Calculated properties

Task: estimate the PET-OMAD-S (machine-learned potential) result for ZrTiH2 (Pmmm).
Answer: lowest zone-centre optic mode frequency (negative when imaginary) 162.0 cm^-1

Task: estimate the DFT-r2SCAN result for delta-AuSn (uniaxial [112̄0] strain of -2%).
Answer: lowest zone-centre optic mode frequency (negative when imaginary) 48.97 cm^-1

When unstrained C (Fd-3m) is measured, the electronic permittivity is 5.7. When unstrained C (diamond, Fd-3m) is measured, the refractive index is 2.4 (optical). When unstrained C (graphite, P63/mmc) is measured, the size of the birefringence is 0.5 (single crystal).
Q: What does DFT-PBEsol give for cubic C (carbon) (Fd3̄m, No. 227) (+1% biaxial strain parallel to (111), zero out-of-plane strain)?
A: The lowest zone-centre optic mode frequency (negative when imaginary) is 1272 cm^-1, the average high-frequency dielectric constant is 5.907, the zero-frequency electronic refractive index (directional average) is 2.430 and the Δn (ne − no) is -0.023.

Q: What does PET-MAD-S 1.6 (machine-learned potential) give for trigonal MoSiC₂ (P3m1, No. 156) (+3% biaxial strain parallel to (101̄0), zero out-of-plane strain)?
A: The lowest zone-centre optic mode frequency (negative when imaginary) is 165.4 cm^-1.

Task: estimate the PET-OMAD-S (machine-learned potential) result for cubic barium stannate ((110) in-plane biaxial strain of -2.4%).
Answer: lowest zone-centre optic mode frequency (negative when imaginary) 112.8 cm^-1

Q: What does vdW-DF give for rock-salt ZrN (Fm-3m) (+1.5% biaxial strain in the (110) plane)?
A: The lowest zone-centre optic mode frequency (negative when imaginary) is 420.8 cm^-1.

Task: estimate the GFN1-xTB (tight binding) result for PbGeSi4N8 (Pm).
Answer: lowest zone-centre optic mode frequency (negative when imaginary) 67.17 cm^-1

Task: estimate the MACE-MPA-0 (machine-learned potential) result for monoclinic BaPTe₃ (P2₁/c, No. 14).
Answer: lowest zone-centre optic mode frequency (negative when imaginary) 30.03 cm^-1

Task: estimate the DFT-PBEsol result for hcp Zn (P63/mmc) (+2.25% biaxial strain in the (11-20) plane, other dimensions held).
Answer: lowest zone-centre optic mode frequency (negative when imaginary) 65.47 cm^-1

Q: What does DFT-PBEsol give for beta-MoSi2 (P6222) (+2.4% biaxial strain in the (0001) plane)?
A: The lowest zone-centre optic mode frequency (negative when imaginary) is 188.7 cm^-1.

Q: What does EAM (force field) give for TaCu (R-3m)?
A: The lowest zone-centre optic mode frequency (negative when imaginary) is 73.17 cm^-1.

Q: What does DFT-PBE give for cubic LiAg₃Cl₄ (P4̄3m, No. 215)?
A: The lowest zone-centre optic mode frequency (negative when imaginary) is 27.54 cm^-1, the average high-frequency dielectric constant is 3.335, the zero-frequency electronic refractive index (directional average) is 1.826 and the Δn (ne − no) is 0.000.

Task: estimate the DFT-PBEsol result for trigonal HfSiC₂ (P3m1, No. 156).
Answer: lowest zone-centre optic mode frequency (negative when imaginary) 26.07 cm^-1

Task: estimate the PET-MAD-S 1.6 (machine-learned potential) result for tetragonal Pb₂F₂ClBr (P4mm, No. 99).
Answer: lowest zone-centre optic mode frequency (negative when imaginary) 35.59 cm^-1

Task: estimate the WC result for rutile titanium dioxide (P4₂/mnm, No. 136) ((001) in-plane biaxial strain of +0.75%).
Answer: lowest zone-centre optic mode frequency (negative when imaginary) 55.77 cm^-1

Q: What does MACE-MPA-0+D3(BJ) (machine-learned potential) give for tetragonal Ba₂PbTi₃O₉ (P4/mmm, No. 123)?
A: The lowest zone-centre optic mode frequency (negative when imaginary) is -177.9 cm^-1.

Q: What does DFT-PBE give for wurtzite AlSb (P63mc) (-2.4% biaxial strain in the (11-20) plane)?
A: The lowest zone-centre optic mode frequency (negative when imaginary) is 40.73 cm^-1.

Task: estimate the SevenNet-l3i5 (machine-learned potential) result for tetragonal Pb₃Au₂O₅F₂ (I4/mmm, No. 139) (remark: doubtful: it relaxed to a cell whose proportions differ from the given one's by over 8%).
Answer: lowest zone-centre optic mode frequency (negative when imaginary) -249.2 cm^-1

Q: What does DFT-PBE give for Ge (P63/mmc)?
A: The lowest zone-centre optic mode frequency (negative when imaginary) is -38.32 cm^-1.

Q: What does BLYP give for tetragonal HfO₂ (hafnium oxide) (P4₂/nmc, No. 137)?
A: The lowest zone-centre optic mode frequency (negative when imaginary) is -47.41 cm^-1.

Task: estimate the GFN1-xTB (tight binding) result for rhombohedral GeBi₂Te₄ (R3̄m, No. 166).
Answer: lowest zone-centre optic mode frequency (negative when imaginary) -149.9 cm^-1

Q: What does PET-OMAD-S+D3(BJ) (machine-learned potential) give for trigonal InBNP (P3m1, No. 156)?
A: The lowest zone-centre optic mode frequency (negative when imaginary) is -29.45 cm^-1.

Task: estimate the EAM (force field) result for tetragonal Ag₂CoAl (P4/mmm, No. 123).
Answer: lowest zone-centre optic mode frequency (negative when imaginary) 113.2 cm^-1

Q: What does PET-MAD-S 1.6 (machine-learned potential) give for cubic SnOS (P2₁3, No. 198)?
A: The lowest zone-centre optic mode frequency (negative when imaginary) is 103.5 cm^-1.

Task: estimate the PET-OMat-S+D3(BJ) (machine-learned potential) result for trigonal Mo₄SSe₄Te₃ (P3m1, No. 156) ((0001) in-plane biaxial strain of +1%).
Answer: lowest zone-centre optic mode frequency (negative when imaginary) 17.50 cm^-1

Task: estimate the MACE-MPA-0 (machine-learned potential) result for monoclinic Ir₅CoSi₂Ge (Pm, No. 6).
Answer: lowest zone-centre optic mode frequency (negative when imaginary) 55.89 cm^-1

Task: estimate the Stillinger-Weber (force field) result for wurtzite zinc sulfide (P6₃mc, No. 186) (+2.4% [112̄0] uniaxial strain, lateral dimensions fixed).
Answer: lowest zone-centre optic mode frequency (negative when imaginary) 80.38 cm^-1

Task: estimate the DFT-PBEsol result for trigonal ordered In₀.₅Ga₀.₅Sb (P3m1, No. 156).
Answer: lowest zone-centre optic mode frequency (negative when imaginary) 29.41 cm^-1

Task: estimate the PET-OMAD-S (machine-learned potential) result for tetragonal WGeSi (I4mm, No. 107).
Answer: lowest zone-centre optic mode frequency (negative when imaginary) 183.3 cm^-1

Q: What does DFT-PBEsol give for rhombohedral Al₆TeO₁₂ (R3̄, No. 148)?
A: The lowest zone-centre optic mode frequency (negative when imaginary) is 228.0 cm^-1, the average high-frequency dielectric constant is 3.699, the zero-frequency electronic refractive index (directional average) is 1.923 and the Δn (ne − no) is -0.029.

Task: estimate the WC result for rhombohedral ZnSiO₃ (zinc metasilicate) (R32, No. 155).
Answer: lowest zone-centre optic mode frequency (negative when imaginary) 62.57 cm^-1

Task: estimate the DFT (LDA) result for trigonal TiS₂ (titanium disulfide) (P3̄m1, No. 164).
Answer: lowest zone-centre optic mode frequency (negative when imaginary) 186.9 cm^-1